TiSnSiGeO₇ (No. 1) / DFT (PBEsol) / atomic volume 12.2 Å³ per atom
double perovskite TaScBa₂O₆ (No. 225) / HSE06+BSE / EB of the lowest-lying direct exciton 0.601 eV / n(589 nm) with excitonic effects 2.200
Mn₂AsPSe₈ (No. 2) / rVV10 / formation energy per atom -0.21 eV atom⁻¹
Rb₂SeCl₄IBr (No. 107), +2.4% biaxial strain in the (110) plane, other dimensions held / r2SCAN meta-GGA / average nearest-neighbor distance 2.774 angstrom / distance from selenium to the closest atom in its first coordination shell 2.424 angstrom / longest center-to-vertex distance in the Se coordination polyhedron 2.779 angstrom
Ti₄CN₃ (No. 164) / r²SCAN-L / formation energy per atom -1.52 eV atom⁻¹
Ca2InSbO6 (C2/m), -1.6% biaxial strain in the (100) plane / optPBE-vdW / atomic volume 12.9 Å³ per atom
Heusler SnRu₂Zr, -0.5% biaxial strain in the (001) plane / rev-vdW-DF2 / electronic density of states near the Fermi level (within about 0.2 eV) 0.116 states/eV per atom / ΔE vs. the undeformed cell 0.955 meV atom⁻¹ / half-trace of the in-plane stress tensor (compression negative) -1.815 GPa
In2GaPBi2 (P3m1) / r2SCAN meta-GGA (remark: without LO-TO splitting) / ω_max(Γ) 288 cm^-1
CsRb2At3 (P-3m1), -0.5% biaxial strain in the (0001) plane / DFT-LDA / ΔE vs. the undeformed cell 0.097 meV atom⁻¹ / half-trace of the in-plane stress tensor (compression negative) -0.059 GPa
ZnCuAgGeTe₄ (No. 82), -1.5% biaxial strain in the (001) plane / HSE06 hybrid DFT (remark: doubtful) / calculated smallest direct gap 0.442 eV
ZrMoTiTe6 (R3) / r²SCAN+rVV10 / magnetization M 0.23 μB/atom
GaAl₃C₂O₂ (No. 42), +1.6% uniaxial strain along [010] / r2SCAN meta-GGA / unit-cell edge length a 6.560 angstrom / unit-cell parameter b 6.733 angstrom / cell parameter along the c axis 8.325 angstrom / crystallographic density Dx 3.734 g/cc / average nearest-neighbor distance 1.914 angstrom / distance from gallium to the closest atom in its first coordination shell 1.906 angstrom
Pd₅CaSi (No. 123) / r2SCAN meta-GGA / unit-cell edge length a 4.001 angstrom / cell parameter along the c axis 7.124 angstrom / crystallographic density Dx 8.740 g/cc / average nearest-neighbor distance 2.552 angstrom
Cs2RbPF6 (Fm-3m), on the lattice of Cs2RbAsF6 / SOGGA / lowest ω_opt(Γ) (< 0 if imaginary) -164.3 cm^-1 / relative permittivity εr (electronic contribution, averaged over directions) 2.536 / direction-averaged n(0) 1.593 / extraordinary minus ordinary refractive index 0.000
CrSi₂ (No. 70) / AM05 / Voigt–Reuss–Hill shear modulus 156.9 GPa / Young's modulus (Voigt–Reuss–Hill average) 380.0 GPa / Poisson's ratio (Hill) 0.210 / aggregate compressional wave velocity VP 9.082 km/s / polycrystalline transverse sound velocity 5.500 km/s / elastic-constant Debye temperature TD 800.9 K; vs experimental value: CrSi2 (P6222): shear modulus = 153.3 GPa (single crystal), Young's modulus = 354.6 GPa (single crystal), Poisson's ratio = 0.18, Debye temperature = 793 K (single crystal, from elastic constants, from the single-crystal elastic constants of Nakamura)
ceria (CeO₂), +4.5% shear strain between [001] and [110] / r²SCANh / calculated Eg 3.10 eV; vs experimental value: unstrained CeO2 (Fm-3m): band gap = 3.2 eV (approximate value)